HSE06+D3 predicts that orthorhombic Ba1 O5 Tm2 Zn1 [#62] has an electronic permittivity of 3.96.
BLYP predicts that γ-CuBr [#216] has an electronic permittivity of 6.20. In experiments on it, the electronic permittivity is 4.4 (optical dielectric constant).
r2SCANh predicts that Na2W2O7 [Cmce] has an electronic permittivity of 3.00.
PBE0 gives β-Bi2Mo2O9 an electronic permittivity of 4.47.
r2SCAN with independent particles and G0W0's gap gives α-NbO2 (on the r2SCAN structure) an electronic permittivity of 8.83. In the lab, NbO2 (I41/a) shows an electronic permittivity of 7.2 (low-temperature phase (distorted rutile), in the basal plane, 298 K, IR reflectance oscillator fit).
HSE06 predicts that tetragonal Br2 Cu1 O2 Sr2 [#139] (on the r2SCAN+rVV10 structure) (remark: on the structure from r²SCAN+rVV10) has an electronic permittivity of 3.97.
r2SCAN0 predicts that KTaO3 [Pm-3m] has an electronic permittivity of 4.28. In the lab, it shows an electronic permittivity of 4.3 (single crystal, infrared reflectivity).
LDA gives orthorhombic Ca1 Nb2 O6 [#60] an electronic permittivity of 4.85.
r2SCAN with independent particles and G0W0's gap predicts that chalcopyrite-type ZnGeP2 (on the r2SCAN structure) has an electronic permittivity of 9.84. When it is measured, the electronic permittivity is 10.07 (chalcopyrite).
r2SCAN with independent particles and G0W0's gap predicts that rutile MgF2 (on the r2SCAN structure) has an electronic permittivity of 1.77. Measurements on MgF2 (P42/mnm) find an electronic permittivity of 1.9 (rutile).
PBEsol gives orthorhombic Ba1 O5 Sm2 Zn1 [#62] an electronic permittivity of 4.75.
HSE06 predicts that hexagonal Cs2 O12 Te1 W3 [#173] has an electronic permittivity of 3.75.
revPBE+D3 predicts that tetragonal AgGaS2 has an electronic permittivity of 6.96. Measurements on it find an electronic permittivity of 5.7 (optical reflectivity).
HSE06 gives celestine (SrSO4) [#62] (on the r2SCAN structure) (remark: on the structure from r²SCAN) an electronic permittivity of 2.62.
HSE06 predicts that perovskite RbMnF3 (on the r2SCAN+rVV10 structure) (remark: on the structure from r²SCAN+rVV10) has an electronic permittivity of 2.28. As measured, it has an electronic permittivity of 2.1 (300 K, infrared reflectivity).
r²SCAN predicts that double perovskite La2MgTiO6 (on the r2SCAN+D4 structure) has an electronic permittivity of 4.81.
PBE+D3 gives orthorhombic Ba1 Cu1 Er2 O5 [#62] an electronic permittivity of 6.49.
B3LYP gives monoclinic Ba1 N6 [#11] an electronic permittivity of 2.75.
PBE0 predicts that orthorhombic KClO4 has an electronic permittivity of 2.07.
PBE+D3 predicts that perovskite BaZrS3 has an electronic permittivity of 9.67.
revPBE gives baghdadite (Ca3ZrSi2O9) an electronic permittivity of 3.25.
revPBE predicts that olivine LiMnPO4 has an electronic permittivity of 3.18.
BLYP predicts that α-SnS [#62] has an electronic permittivity of 7.04. Measurements on SnS (Pnma) find an electronic permittivity of 14 (single crystal, along c, 300 K, oscillator fit to polarised far-infrared reflectivity).
HSE06 gives monoclinic Ba3 O15 Sr2 Ti5 [#12] an electronic permittivity of 5.30.